Task: estimate the PBE result for cubic Hf₄Os₃Ir₂Sb₄ [P4̄3m, No. 215].
Answer: ρ 13.74 g/cm³, decomposition energy ΔEd (compound minus competing phases) 183 meV atom⁻¹ and cohesive energy 6.30 eV per atom

Task: estimate the r2SCAN+D4 result for N4S4O3 [Fmm2].
Answer: atomic volume 17 A^3/atom
In the lab, N4S4O3 (P21/c) shows a volume of 16.30 Å³/atom (diffraction).

Task: estimate the r2SCAN+rVV10 result for tetragonal La₂TcO₄ [I4/mmm, No. 139].
Answer: net magnetization 0.0 Bohr magnetons per atom

Task: estimate the r2SCAN+rVV10 result for hexagonal KCaBi [P6₃/mmc, No. 194].
Answer: ρ 4.82 g/cm³, decomposition energy ΔEd (compound minus competing phases) 48 meV atom⁻¹ and cohesive energy 2.72 eV per atom

Task: estimate the r2SCAN result for monoclinic Y(OH)₂F [P2₁/m, No. 11].
Answer: electronic part of the relative permittivity at the r²SCAN level 2.89

Q: What does r2SCAN+U+rVV10 give for triclinic CuNi(OH)₆ [P1, No. 1]?
A: The formation enthalpy is -1.0 eV per atom.

Q: What does r2SCAN give for C14 YOs2 [P63/mmc]?
A: The formation enthalpy is -0.3 eV per atom.
Measurements on it find a formation enthalpy of -74.4 kJ/mol, or -0.257 eV/atom (powder, direct synthesis calorimetry at 1473 K).

Q: What does r2SCAN give for tetragonal CoAlSi [I4/mmm, No. 139]?
A: The atomic volume is 13 A^3/atom.

Task: estimate the r2SCAN+rVV10 result for tetragonal Na₃SbS₄ [P4̄2₁c, No. 114].
Answer: formation enthalpy -0.9 eV per atom

Q: What does r2SCAN+D4 give for triclinic Pt₅C₂O₂Cl₁₀ [P1, No. 1]?
A: The atomic volume is 23 A^3/atom.

Q: What does r2SCAN+rVV10 give for CaSb2O4 [I4/mmm]?
A: The net magnetization is 0.0 Bohr magnetons per atom.

Q: What does PBE give for trigonal W₃Si₄N₉ [P3m1, No. 156]?
A: The net magnetization is 0.0 Bohr magnetons per atom.

Q: What does r2SCAN+U give for rhombohedral AlU₃O₆(OH)₆ [R3̄, No. 148]?
A: The atomic volume is 12 A^3/atom.

Task: estimate the r2SCAN result for orthorhombic ScMg₅Cu₃ [C222, No. 21].
Answer: formation enthalpy -0.1 eV per atom

Q: What does r2SCAN+U give for triclinic FeThBr₆ [P1̄, No. 2]?
A: The atomic volume is 32 A^3/atom.

Q: What does PBEsol+DMFT at 600 K give for Sr2MgMn2P2O2 [I4/mmm] (double counting: following, kelvin: 600)?
A: The magnetic-ion contribution to the states at the poorer edge of that gap is 45 %.